Computed values

With r2SCAN, we obtain for CsAu3Se2 (space group P-3m1) (on the lattice of CsAu3Te2) (remark: doubtful: it relaxed to a cell whose proportions differ from the given one's by over 8%) a calculated lowest direct band-gap energy E<sub>dir</sub> of 3.019 eV.
In experiments on ZnSiP2 (I-42d) at ambient pressure, the smallest direct gap is 3.03 eV (80 K, thermoreflection). Calculations on chalcopyrite ZnSiP2 (space group I-42d) (at 2.5 GPa) with PBE0 yield a calculated lowest direct band-gap energy E<sub>dir</sub> of 2.594 eV.
Experiment gives ZnTe (P63mc) a band gap of 2.3 eV (nanostructure, micro-photoluminescence of single nanowires at room temperature). Calculations on wurtzite zinc telluride (at 2 gigapascals) with LDA yield a calculated lowest direct band-gap energy E<sub>dir</sub> of 1.537 eV.
With HSE06, we obtain for RbC<sub>2</sub>O<sub>2</sub> (space group C2/m) a calculated lowest direct band-gap energy E<sub>dir</sub> of 4.317 eV.
With HSE06, we obtain for Sr<sub>4</sub>GeTe<sub>5</sub> (space group I4/mmm) a calculated lowest direct band-gap energy E<sub>dir</sub> of 1.627 eV.
With HSE06, we obtain for MgLi<sub>2</sub>SiSSe<sub>3</sub> (space group Cm) a calculated lowest direct band-gap energy E<sub>dir</sub> of 3.580 eV.
Calculations on Sr<sub>2</sub>ScNbO<sub>6</sub> (space group Fm-3m) with HSE06 yield a calculated lowest direct band-gap energy E<sub>dir</sub> of 4.330 eV.
With HSE06, we obtain for LaMoN<sub>3</sub> (space group Pmc2<sub>1</sub>) (uniaxial strain ε = -0.8% along [010]) a calculated lowest direct band-gap energy E<sub>dir</sub> of 2.269 eV.
With r2SCAN+D3(BJ), we obtain for Ti<sub>2</sub>HgCl<sub>4</sub> (space group C2/m) (at 1.5 gigapascals) a calculated lowest direct band-gap energy E<sub>dir</sub> of 0.381 eV.
Calculations on MgZn<sub>5</sub>Se<sub>6</sub> (space group P3m1) with HSE06 yield a calculated lowest direct band-gap energy E<sub>dir</sub> of 2.555 eV.
With WC, we obtain for GaTaO<sub>4</sub> (gallium tantalate) (space group Cmmm) a calculated lowest direct band-gap energy E<sub>dir</sub> of 1.947 eV.
Calculations on AlIn<sub>3</sub>S<sub>2</sub>Se<sub>4</sub> (space group Cm) (lattice parameters set to AlGa<sub>3</sub>S<sub>2</sub>Se<sub>4</sub> values) with HSE06 yield a calculated lowest direct band-gap energy E<sub>dir</sub> of 2.261 eV.
Calculations on PbZn<sub>4</sub>SSe<sub>4</sub> (space group R3m) with vdW-DF3-opt1 yield a calculated lowest direct band-gap energy E<sub>dir</sub> of 0.984 eV.
Experimentally, SiC (cubic, F-43m) has a smallest direct gap of 6.0 eV (300 K). Calculations on SiC (silicon carbide) (space group P3m1) with QSGW yield a calculated lowest direct band-gap energy E<sub>dir</sub> of 4.272 eV.
With evGW@r2SCAN, we obtain for Si<sub>7</sub>Ge<sub>9</sub> (space group P3m1) a calculated lowest direct band-gap energy E<sub>dir</sub> of 1.051 eV.
Calculations on Hf<sub>3</sub>SnO<sub>8</sub> (space group P-43m) with DD-r2SCANH yield a calculated lowest direct band-gap energy E<sub>dir</sub> of 6.508 eV.